At the HSE06+D3 level, tetragonal GaInAg<sub>2</sub>S<sub>4</sub> in I-4 shows a computed bandgap energy of 1.93 eV.
According to r2SCANh, monoclinic Zn<sub>7</sub>CdTe<sub>8</sub>O<sub>32</sub> in C2 has a computed bandgap energy of 2.50 eV.
At the r2SCAN level, tetragonal Ni<sub>4</sub>Ca<sub>3</sub>B<sub>4</sub>N<sub>3</sub> in I4/mmm shows a computed bandgap energy of 0.00 eV.
According to HSEsol, CdIn16Ge7Te32 in I-4 has a computed bandgap energy of 0.97 eV.
According to r2SCAN, tetragonal AlZn<sub>2</sub>CuS<sub>4</sub> in I-4 has a computed bandgap energy of 2.18 eV.
According to HSE06, tetragonal GaHg<sub>2</sub>AgS<sub>4</sub> in I-42m has a computed bandgap energy of 1.19 eV.
At the r2SCAN level, monoclinic ZnSr<sub>2</sub>TeO<sub>6</sub> in P2<sub>1</sub>/c shows a computed bandgap energy of 2.45 eV. Experimentally, ZnSr2TeO6 (C2/m) has a band gap of 4.14 eV (powder, 298 K, diffuse reflectance).
At the HSE06+D3 level, tetragonal BiCaS<sub>2</sub>F in P4/nmm shows a computed bandgap energy of 1.02 eV.
According to DD-r2SCANH with spin-orbit coupling, tetragonal TiZr<sub>3</sub>O<sub>8</sub> in I-42m has a computed bandgap energy of 5.64 eV.
At the HSE06 level, rhombohedral ZrHf<sub>2</sub>N<sub>2</sub> in R-3m shows a computed bandgap energy of 0.00 eV.
At the HSE06+D3 level, cubic Zn<sub>3</sub>CdTe<sub>4</sub> in P-43m shows a computed bandgap energy of 2.15 eV.
At the HSE06 level, orthorhombic In<sub>4</sub>CdSb<sub>4</sub>S in Imm2 shows a computed bandgap energy of 0.37 eV.